Simulation summary

Within r2SCAN+rVV10, monoclinic Mg<sub>2</sub>CdS<sub>3</sub> in Cc is found to have a V/N of 23 Å³/atom.
tetragonal CrGeSbO<sub>6</sub> in P-42<sub>1</sub>m was studied in HSE06 hybrid DFT, where its total magnetic moment per atom equals 0.0 Bohr magnetons per atom.
Measurements on BaErAgS3 (C2/m) find a volume of 24.02 Å³/atom (diffraction). BaErAgS3 in C2/m was studied in r2SCAN meta-GGA, where its V/N equals 24 Å³/atom.
hexagonal HfMn<sub>6</sub>GaSn<sub>5</sub> in P-6m2 was studied in r2SCAN meta-GGA, where its average vacancy-set energy equals 1.05 eV.
tetragonal CaSn<sub>4</sub>Te<sub>5</sub>(110) in I4/mmm was studied in band alignment in G0W0 (on r2SCAN's bands) (remark: about 0.8 eV more on a face of like energy), where its G0W0 ionization potential equals 4.46 eV and its G0W0 electron affinity of the most stable surface equals 3.90 eV.
monoclinic potassium digermanate in Cc was studied in DD-r2SCANH with spin-orbit coupling, where its theoretical band gap equals 7.1 eV.
A neutral V<sub>O</sub> center in orthorhombic LaAuO<sub>3</sub> in Pbcm (in the oxygen-rich limit) was studied in GGA-PBEsol, where its formation energy equals 2.2 eV.
Within r2SCAN+rVV10, against HSE06's band edges, a Ge<sub>Te</sub> center in cubic ordered Mg<sub>0.25</sub>Cd<sub>0.75</sub>Te in P-43m is found to have an E<sub>C</sub> − E<sub>D</sub> of 1.71 eV, an acceptor level above the VBM of 0.91 eV, an energy separation between the deepest defect level and the nearest band edge of 0.91 eV, a defect PL peak position of 0.74 eV and a classical energy barrier to non-radiative capture at the defect of 0.41 eV.
Within r2SCAN meta-GGA, orthorhombic Gd<sub>11</sub>LuAl<sub>20</sub>O<sub>48</sub> in F222 is found to have a ρ<sub>calc</sub> of 6.04 g/cm^3, a signed distance to the hull of all other phases (positive above) of 1 meV per atom and a cohesive energy E<sub>c</sub> of 6.73 eV atom⁻¹.
monoclinic trisodium niobate in C2/m was studied in r2SCAN+rVV10, where its formation enthalpy equals -2.5 eV atom⁻¹.
orthorhombic Zr<sub>3</sub>TlO(021) in Cmcm was studied in r2SCAN meta-GGA, where its WF equals 4.0 eV.
cubic Mg<sub>3</sub>Ir<sub>3</sub>Si<sub>8</sub> in F-43m was studied in r2SCAN meta-GGA, where its K<sub>0</sub> equals 139 GPa.
Li2CN2 in I4/mmm was studied in HSE06 hybrid DFT, where its theoretical band gap equals 4.9 eV.
Within r2SCAN meta-GGA, the (100) surface of AcSnO in P4/nmm (remark: perhaps lowered by a distortion) is found to have a surface energy of 0.6 J m-2.
Within r2SCAN meta-GGA, hexagonal CaIr<sub>6</sub>Si<sub>4</sub> in P-6m2 is found to have a total magnetic moment per atom of 0.0 Bohr magnetons per atom.
triclinic Mn<sub>3</sub>Fe(01-1) in P1 was studied in r2SCAN meta-GGA, where its surface energy equals 1.9 J m-2.